Simulation summary

compound; symmetry; theory; remark; volume [Å³/atom]; measured
ordered ZrNi2In0.5Ga0.5; No. 164; MACE-MPA-0 (machine-learned potential); -; 15.5; -
LuTeH; P-6m2; hybrid DFT (HSE06); -; 18.4; -
Ag2Al6As3PTe4; Fmm2; PET-OMat-S (machine-learned potential); -; 26.9; -
Sn2Ni3CuSb; No. 8; DFT (r2SCAN); -; 16.7; -
YBiO2Se; Cmcm; r2SCAN+rVV10; -; 17.7; -
HgNaRbF6; No. 149; DFT (r2SCAN); -; 19.4; -
SnInTa4C2; No. 38; DFT (PBEsol); -; 15.3; -
Fe3Sn; P63/mmc; DFT (PBEsol); -; 13.2; volume 13.98 Å³/atom (diffraction)
Sc6SiGe2Br6; No. 12; rev-vdW-DF2; -; 24.3; -
dittmarite-type KH2MnPO5; -; DFT (r2SCAN); not the ground state; 11.4; -
Bi3Se3O; No. 176; SevenNet-0 (machine-learned potential); -; 28.6; -
shandite-type Tl2Pd3S2; -; hybrid DFT (HSE06); -; 20.2; -
CsHg2TlTeSe3; P1; DFT (r2SCAN); -; 37.2; -
Cu7Zn2Ga2; Imm2; r2SCAN+rVV10; -; 12.6; -
NiFe2Mn; No. 187; PET-OMat-S (machine-learned potential); -; 10.5; -
ordered Hg0.4Zn0.6Se0.2Te0.8; No. 8; PET-MAD-S 1.6 (machine-learned potential); -; 30.0; -
ordered Nb3Mo3PbSi0.5Ge0.5; No. 146; hybrid DFT (HSE06); -; 16.7; -
Ti4Co2Al5; P2/m; EAM (force field); doubtful: it relaxed to a cell whose proportions differ from the given one's by over 8%; 16.6; -
neodymium scandate (NdScO3); No. 62; DFT (PBEsol); -; 12.6; volume 12.91 Å³/atom (diffraction)
Al3AgCo2; No. 123; AM05; -; 12.8; -
ZrAg3NaSe2S2; No. 35; BLYP; -; 29.2; -
ordered Hf2.5Zr0.5Cu5; No. 107; DFT (r2SCAN); -; 15.3; -
Sb2Ga2O4SeS; No. 107; DFT (PBEsol); -; 15.8; -
Ga2SeTe2; No. 9; PET-MAD-S 1.6 (machine-learned potential); -; 30.1; -